Simulation summary

At the rigid-ion Morse (force field) level, CaTiO3 (R3m) (remark: doubtful) shows a V/N of 11.4 Å³ per atom. When CaTiO3 (Pnma) is measured, the volume is 11.18 Å³/atom (298 K, diffraction).

According to EAM (force field), L12 TiPt3 has a lowest optical-branch frequency at the BZ center (negative for an imaginary mode) of 92.20 cm^-1.

According to PET-OMAD-S+D3(BJ) (machine-learned potential), BaS2 (C2/c) (+1% biaxial strain in the (001) plane) has a strain-induced change in total energy of 0.815 meV/atom and an average of the two in-plane principal stresses (tension taken as positive) of 0.461 GPa.

According to DFT (PBEsol), Na2Zn2CS (No. 99) has an E_form of -0.05 eV atom⁻¹.

At the rev-vdW-DF2 level, WMoTe4 (No. 187) (-0.75% equibiaxial strain in (0001)) shows a cell length a of 3.508 angstrom, a c-axis lattice parameter of 14.14 angstrom, a ρ_calc of 8.704 g/cm³, an avg. NN distance rNN of 2.730 angstrom, a d_min(Te–first shell) of 2.727 angstrom and a longest Te–neighbour distance in the first coordination sphere of 2.732 angstrom.

According to rev-vdW-DF2, GeSi4C4Sn (No. 156) (+1.5% equibiaxial strain in (0001)) has a V/N of 13.8 Å³ per atom.

According to MACE-MPA-0 (machine-learned potential), ZrRuN2 (No. 123) has a c44 of 44.18 GPa, a νH of 0.382, a vL (polycrystal) of 6.720 km/s, a polycrystalline shear wave velocity of 2.933 km/s and a Debye temperature from elastic constants of 442.0 K.

According to DFT (PBEsol), TiMoN2 (P-3m1) (at 5 GPa) (remark: without LO-TO splitting) has an ω_max(Γ) of 640 cm^-1.

At the DFT (PBEsol) level, KNbS3 (No. 160) shows a computed E_gap of 0.20 eV.

At the DFT (PBE) level, VMoCrNi9 (No. 160) shows a largest on-site spin moment of 2.440 Bohr magnetons.

According to DFT (PBE), SbB5N6 (No. 187) has an electronic density of states near the Fermi level (within about 0.4 eV) of 0.146 states/eV per atom.

According to HSE06 hybrid DFT, AgBiCr2O8 (No. 82) (shear strain of +5.4% between the [100] and [001] directions) has a computed minimum direct band gap of 2.360 eV.